## Rh₃CuAl₂ intermetallic [P4/mmm, No. 123], Si incorporated on the Al sublattice, 1 in 8
DFT (r2SCAN) results
density of states within about 0.4 eV of the Fermi level: 0.470 states/eV per atom

## Mg₃BN₃ (110) surface [P4/mmm, No. 123], 4.4 Å film
hybrid DFT (HSE06) results
mean distance to the nearest neighbour: 1.743 Å
distance between the film's outermost nuclei: 2.307 Å
shortest distance between two atoms: 1.347 Å

## Al₄P₃N [Pm3̄m, No. 221]
vdW-DF3-opt2 results
density of states within about 0.4 eV of the Fermi level: 0.277 states/eV per atom

## Ti₄ZnN₂ (titanium zinc nitride) [Cmcm, No. 63], neutral Zn monovacancy, 42-atom cell
hybrid DFT (HSE06) results
density of states within about 0.4 eV of the Fermi level: 0.326 states/eV per atom

## RbCuFCl₂ [I4/mcm, No. 140]
DFT (r2SCAN) results
density of states within about 0.4 eV of the Fermi level: 0.217 states/eV per atom

## RhAu₃Cu₄ intermetallic [C2/m, No. 12], (100) surface, 10.0 Å film
hybrid DFT (HSE06) results
density of states within about 0.2 eV of the Fermi level: 0.212 states/eV per atom

## AuSn3Sb [P21/c], (100) surface, 9.6 Å film
WC results
work function: 4.25 eV

## SnPtO₄ (tin platinum oxide) [Cmmm, No. 65], (100) surface, 9.8 Å film
rSCAN results
remark: doubtful: it includes the strain energy of another functional's geometry
surface energy: 1.80 J/m²

## Hf₂Nb₂CN₃ [P4/mmm, No. 123], neutral antisite Hf on the Nb sublattice, 32-atom cell
DFT (r2SCAN) results
mean outward shift of the defect site's first shell of neighbours: -0.015 Å
largest shift of a host atom: 0.029 Å

## InGa₅TeSe₅, nanosheet
hybrid DFT (HSE06) results
remark: doubtful
ionization potential: 6.12 eV

## ordered Cd₀.₆Hg₀.₄Se (112̄0) surface [R3m, No. 160], 8.6 Å film
AM05 results
remark: doubtful: it includes the strain energy of another functional's geometry
surface energy: 0.29 J/m²

## Ta3WMo2 [P4/mmm], (110) surface, 4.5 Å film
hybrid DFT (HSE06) results
calculated band gap: 0.00 eV

## CdHg₄Se₂Te₃ [R3m, No. 160]
DFT (r2SCAN) results
volume: 33.1 Å³ per atom

## AlB2-type ZrB₂, P incorporated on the B sublattice, 1 in 16
MS1 results
density of states within about 0.4 eV of the Fermi level: 0.195 states/eV per atom

## Ca₂Ag₄Zn₃Al intermetallic [C222, No. 21], Li incorporated on the Zn sublattice (8-fold site), 1 in 9
DFT-PBEsol results
remark: doubtful
density of states within about 0.4 eV of the Fermi level: 0.422 states/eV per atom

## ZrPt5Zn4 [P4/mmm], (110) surface, 4.1 Å film
hybrid DFT (HSE06) results
calculated band gap: 0.00 eV

## CaYPd₆ intermetallic [P4/mmm, No. 123]
r2SCAN+SOC results
density of states within about 0.4 eV of the Fermi level: 0.665 states/eV per atom

## LaGa3Al4O12 [Cm]
DFT-PBEsol results
hole mass (harmonic mean over directions): 2.836 m_e
highest zone-centre vibration of the computed cell: 842.8 cm⁻¹

## Sc₆ZnIn intermetallic [P4/mmm, No. 123], neutral B in an interstitial position, 32-atom cell, from the pure elements
optB88-vdW results
remark: doubtful: it includes the strain energy of another functional's geometry
defect formation energy: -0.19 eV

## YB₆ (yttrium boride) [Pm3̄m, No. 221]
r2SCAN+SOC results
density of states within about 0.4 eV of the Fermi level: 0.118 states/eV per atom

## Ru₇IrSi₈ (ruthenium iridium silicide) [Fmmm, No. 69], neutral Si monovacancy (next to 2 Ir and 6 Ru), 32-atom cell, from the pure elements
DFT-PBEsol results
defect formation energy: 0.34 eV

## Ti₂ZnN MAX phase (101̄0) surface, 5.2 Å film
PET-MAD-S 1.6 (machine-learned potential) results
surface energy: 2.32 J/m²

## MnS₂O₆F₂ [P3̄, No. 147], nanosheet, 2 layers
LDA+U results
net moment: 0.45 μB per atom

## Ca₂Ir₂Ni intermetallic [Immm, No. 71], (100) surface, 4.3 Å film
DFT-PBEsol results
remark: doubtful: the average over energy may be far from the value at the Fermi level itself, and can even change the other way
density of states within about 0.2 eV of the Fermi level: 1.130 states/eV per atom

## NaH2I [P21/m], Te substituting for I, 1 in 8
SCAN+rVV10 results
remark: doubtful: it includes the strain energy of another functional's geometry
substitution energy: 2.73 eV

## Ir₂Ni intermetallic, (001)-oriented slab, about 12 Å thick ({110} on the underlying cubic axes), with Cu for the outermost Ir
DFT (r2SCAN) results
work function: 4.38 eV

## MgZn4Se5 [I-4]
DFT (LDA) results
remark: doubtful: it includes the strain energy of another functional's geometry
energy of formation: -0.76 eV per atom

## BaPbAlBiO₆ [F4̄3m, No. 216]
DFT-PBEsol results
highest zone-centre vibration of the computed cell: 695.7 cm⁻¹

## MgY₃Ag₄ intermetallic [P4/mmm, No. 123], Sr incorporated on the Y sublattice (site 3 of 3), 1 in 12
MS-PBEl results
density of states within about 0.4 eV of the Fermi level: 0.687 states/eV per atom

## MgMoO₄ (magnesium molybdenum oxide) [P4/nbm, No. 125]
HSE06+BSE results
binding energy of the lowest direct exciton: 0.977 eV
refractive index at 589 nm with excitons: 2.238
observed: MgMoO4 (C2/m): refractive index 1.84 (powder, at 589 nm, greatest principal value, grain immersion in white light)

## beta-Ti3Au [Pm-3n], Hf substituting for Au, 1 in 8
DFT-PBEsol results
density of states within about 0.4 eV of the Fermi level: 1.203 states/eV per atom

## Ca3Nb2O8 [C2/m]
SCAN results
mean electron mass: 0.65 electron masses